cubic ZrO2 (Fm-3m); PET-OMat-S (machine-learned potential); V/N: 11.2 Å^3/atom [measured: volume = 11.34 Å³/atom (diffraction)]
hexagonal Nb₂TaN₃ (No. 187), +2% uniaxial strain along [11-20]; MACE-MPA-0 (machine-learned potential); V/N: 11.0 Å^3/atom
Au3Sn (Pm-3m); DFT (r2SCAN); V/N: 19.0 Å^3/atom
rhombohedral LiOsO₃ (lithium osmate) (No. 167), -0.75% biaxial strain in the (0001) plane; DFT (PBE); V/N: 10.0 Å^3/atom
tetragonal hafnium dioxide; DFT (PBE); V/N: 11.4 Å^3/atom [measured: HfO2 (P21/c): volume = 11.53 Å³/atom (diffraction)]
orthorhombic Ni₃CoSi₈ (No. 47), at 5 GPa; DFT (PBEsol); V/N: 12.4 Å^3/atom
rhombohedral Ti₂Si₃C₃Sn₂ (No. 160); DFT (LDA); V/N: 14.9 Å^3/atom
cubic HfMn₂V (No. 225); DFT (r2SCAN) (remark: doubtful); V/N: 15.6 Å^3/atom
orthorhombic WFe₄TeO₁₂ (No. 65); PET-OMat-S (machine-learned potential); V/N: 11.2 Å^3/atom
GaN (P-6m2); r2SCAN+rVV10; V/N: 13.2 Å^3/atom [measured: GaN (P63mc): volume = 11.52 Å³/atom (diffraction)]
Mo6SbSe8 (R-3); DFT (PBEsol); V/N: 20.0 Å^3/atom
orthorhombic Mg₃W₂ (No. 69); DFT (PBE); V/N: 17.8 Å^3/atom
orthorhombic HfZrSi₂ (No. 47); DFT (LDA); V/N: 16.9 Å^3/atom
rutile stannic oxide (No. 136); DFT (PBE); V/N: 12.9 Å^3/atom [measured: volume = 11.91 Å³/atom (diffraction)]
rhombohedral TiHf₄CN₄ (No. 160), +1.5% uniaxial strain along [11-20]; DFT (PBE); V/N: 11.5 Å^3/atom
monoclinic GeSi₂N₄ (No. 9), -0.5% uniaxial strain along [010]; GFN1-xTB (tight binding); V/N: 10.8 Å^3/atom
2H-carborundum (No. 186), -0.8% biaxial strain in the (10-10) plane; GFN1-xTB (tight binding); V/N: 11.2 Å^3/atom [measured: unstrained SiC (P63mc): volume = 10.34 Å³/atom (diffraction)]
rhombohedral AuAsO₂ (No. 166); PW91; V/N: 15.0 Å^3/atom
tetragonal Cr₂CuScS₄ (No. 123); DFT (r2SCAN); V/N: 16.7 Å^3/atom
trigonal Ge₅Sn₃ (No. 156), -1.2% uniaxial strain along [0001]; GFN1-xTB (tight binding); V/N: 27.2 Å^3/atom
rhombohedral SnAl₂SrO₆ (No. 155), at 12 GPa; DFT (PBEsol); V/N: 9.8 Å^3/atom
CsPbBrCl2 (P4/mmm), +2.25% uniaxial strain along [001]; DFT (PBEsol); V/N: 37.9 Å^3/atom
rhombohedral Hg₄SeTe₃ (No. 160), +0.5% uniaxial strain along [0001]; AM05; V/N: 33.7 Å^3/atom
trigonal Hg₂STe (No. 156), -2% uniaxial strain along [0001]; DFT (PBE); V/N: 32.0 Å^3/atom